Computed values

PET-OMat-S (machine-learned potential) gives MnCo₅Ga₂ (I4/mmm) (-2% biaxial strain in the (110) plane) a cell volume per atom of 11.6 Å³ per atom.
PBEsol predicts that Cs₂KVBr₆ (Fm-3m) (spins ferromagnetic) has a cell volume per atom of 34.8 Å³ per atom.
Experimentally, C15H10O2 (P-1) at ambient pressure has a volume of 9.78 Å³/atom (296 K, diffraction). PET-OMAD-S+D3(BJ) (machine-learned potential) predicts that C15H10O2 (P-1) (at 3 GPa) has a cell volume per atom of 7.7 Å³ per atom.
rev-vdW-DF2 gives NbMo₃Se₇Te (P3m1) (+1% biaxial strain in the (0001) plane) (remark: doubtful: the average over energy may be far from the value at the Fermi level itself, and can even change the other way) a DOS within ~0.4 eV of E_F of 0.276 states/eV per atom.